Mg2Cd2S3Te (#156), Se substitutional on Te (Se_{Te}), on 1 of 4 sublattice sites by r2SCAN+rVV10 => substitution energy -0.81 eV
Zr2Ta2Rh (I4/mmm), (101) surface, 13.0 Å film by r²SCAN => average nearest-neighbor distance 2.722 Å, distance between the top and bottom atomic planes of the slab 12.08 Å, minimum interatomic distance 2.576 Å
indium tin sulfide (In2Sn3S7) (#11), neutral Sn vacancy defect (Vac_{Sn}) (site 1 of 3), 48-atom supercell, referenced to the pure elements by GGA-PBEsol => formation enthalpy 1.66 eV
Ru3CuAl4 (Pmmm), Pb substituting for Al (next to 6 Al and 8 Ru), 1 in 16 by GGA-PBEsol => substitution energy 3.12 eV
Ti2NbCN2 (#107) by HSE12+SOC => DOS near EF (about ±0.2 eV) 0.256 states/eV per atom
A15 Nb3Si by r²SCAN => DOS near EF (about ±0.4 eV) 1.023 states/eV per atom
Heusler ScPd2Al (#225), (110) face, 11.1-Å-thick slab by vdW-DF-cx => workfunction 3.68 eV
tantalum oxide (TaO) (#221) by GGA-PBEsol => average volume per atom 12.3 Å3/atom [observed: TaO (Fm-3m): volume = 10.81 Å³/atom (diffraction)]
InAl5 (P4/mmm), (110) surface, 10.4 Å film by HSE03 => calculated bandgap 0.00 eV
potassium thallium copper chloride (KTlCu2Cl4) (#23), (010) face, 14.7-Å-thick slab by HSE => ionisation energy 6.84 eV
tungsten titanium molybdenum telluride (W2TiMoTe8) (#1), neutral Te vacancy defect (Vac_{Te}) (site 3 of 4), 24-atom simulation cell by SOGGA => DOS near EF (about ±0.4 eV) 0.581 states/eV per atom
GaAl4As3Sb2 (#119) by HSE => calculated smallest direct gap 1.532 eV